Simulation summary

compound  symmetry  experimental value  theory  volume [A^3/atom]
HoLuS3  Cmcm  -  r²SCAN+rVV10  21.6
SrPtSi  P6$_3$/mmc  -  r2SCAN  23.3
BaFeBO4  P31c  -  r²SCAN+U  13.4
K$_4$TiSe$_4$  P$\bar{4}$2$_1$c  -  PBE  34.8
Sr(HF2)F  P4/nmm  -  PBE  14.2
ScHfReIr$_7$  Amm2  -  r2SCAN  15.1
ordered Cs$_{0.5}$Rb$_{0.5}$Au  P6$_3$/mmc  -  PBE  47.2
ScPt  Cmcm  ScPt (Pm-3m): volume 17.48 Å³/atom (diffraction)  PBE  18.9
β-Ag$_2$MoO$_4$  -  volume 14.45 Å³/atom (298 K, diffraction)  r²SCAN+rVV10  14.1
CaCO2(SO4)  C2/c  -  r2SCAN  13.6
NiCoTe$_4$  P2/m  -  r²SCAN+rVV10  22.7
Pt2SeS4  Cmcm  -  r²SCAN+rVV10  20.0
Li2ZnSiSe4  Pc  -  r²SCAN+rVV10  22.4
LiRuF$_4$  I4$_1$md  -  r2SCAN  11.1
BiN  P4/nmm  -  r²SCAN+D4  19.6
SiC  Aem2  SiC (R3m): volume 10.33 Å³/atom (diffraction)  PBE  11.2
MgAlBO$_4$  Pnma  volume 8.66 Å³/atom (diffraction)  r2SCAN  8.7
Mg2ZnNi3O6  Pmmm  -  r2SCAN  9.2
CsLa$_2$I$_5$  Cmcm  -  HSE06+D3  40.7
YGa  I41/amd  YGa (Cmcm): volume 23.79 Å³/atom (diffraction)  r2SCAN  23.8
Rb2Ni3Se4  Fmmm  -  r²SCAN+rVV10  24.0
Ti$_7$B$_{10}$N$_2$  R$\bar{3}$m  -  PBE  8.8
Mg$_3$Mn$_5$O$_{12}$  P1  -  PBE  9.9
In$_2$ZrBr$_6$  P$\bar{3}$  -  r²SCAN+rVV10  31.9